Computed values

* ScAg₂Al (110) surface (Fm3̄m), 9.2 Å thin film: DFT-PBE vacuum work function 4.01 eV
* Nb2AsP (Pmm2), (100) surface, 11.8 Å film: DFT-HSE06 vacuum work function 4.81 eV
* MoVS4, sheet: DFT (LDA) vacuum work function 6.21 eV
* PdSe2 (Pa-3), (100) surface, 9.5 Å film: DFT-r2SCAN vacuum work function 4.98 eV [experiment: PdSe2 (puckered pentagonal layered, Pbca): work function = 4.88 eV (film, 20 layers, Kelvin probe force microscopy)]
* NbPS (001) surface (Immm), 11.9 Å thin film: r2SCAN+rVV10 vacuum work function 5.17 eV
* MoAs₂ (molybdenum diarsenide) (C2/m), (100) surface plane, 11.9 Å thin film: DFT-PBE vacuum work function 4.53 eV
* ThGe₂ (thorium digermanide), (001)-oriented slab, approximately 10 Å thick, with Hf on the outermost Th sites: HSEsol vacuum work function 4.36 eV
* Zr₂CN (101̄0) surface (R3̄m), 4.7 Å thin film: DFT (LDA) vacuum work function 4.44 eV
* NbWMo₂ (010) surface (Cmm2), 9.1 Å thin film: DFT-PBEsol vacuum work function 4.27 eV
* Cr2Al, (110) film, about 8 Å thick, with Si for the outermost Al: DFT (LDA) vacuum work function 4.77 eV
* AlFe (110) surface (Pm3̄m), 6.0 Å thin film: DFT-PBEsol vacuum work function 4.81 eV
* In₄AlN₅ (110) surface (C2/m), 6.1 Å thin film: PBE+D3(BJ) vacuum work function 4.69 eV
* WReCo₂P₂ (100) surface (Pmn2₁), 7.6 Å thin film: DFT-PBEsol vacuum work function 5.14 eV
* 6R-TaSe2 (R3m), sheet, 2 layers: PBE+D3(BJ) (remark: doubtful) vacuum work function 5.36 eV [experiment: TaSe2 (P63/mmc): work function = 5.5 eV (film, 4 layers, in-situ ultraviolet photoemission)]
* NiCuAl₂ (110) surface (P4/mmm), 6.1 Å thin film: DFT-PBEsol vacuum work function 4.79 eV
* WMoN2 (P3m1), (11-20) surface, 7.3 Å film: DFT-PBE vacuum work function 4.17 eV
* SbTiO3 (R3m), (11-20) surface, 8.5 Å film: DFT-r2SCAN (remark: doubtful) vacuum work function 3.09 eV
* hcp cadmium (0001) surface, 7.9 Å thin film: DFT-PBEsol vacuum work function 3.98 eV [experiment: Cd (hcp (A3), P63/mmc): work function = 4.04 eV (photoelectric)]
* NbP₂ (niobium diphosphide) (C2/m), (100) surface plane, 11.6 Å thin film: DFT-PBEsol vacuum work function 3.73 eV
* CaCo₂P₂ (100) surface (I4/mmm), 3.8 Å thin film: DFT (LDA) vacuum work function 4.17 eV
* Cu₄Al₃ (112̄0) surface (R3̄m), 5.4 Å thin film: DFT-r2SCAN vacuum work function 4.28 eV
* Ti2Mo3, (100) film, about 13 Å thick ({211} on the underlying cubic axes): RPBE vacuum work function 3.30 eV
* TiIrO4 (I-4m2), (100) surface, 3.9 Å film: DFT-PBE vacuum work function 6.17 eV
* VO₂ (vanadium dioxide), (100)-oriented slab, approximately 11 Å thick, with S on the outermost O sites: DFT (LDA) vacuum work function 5.81 eV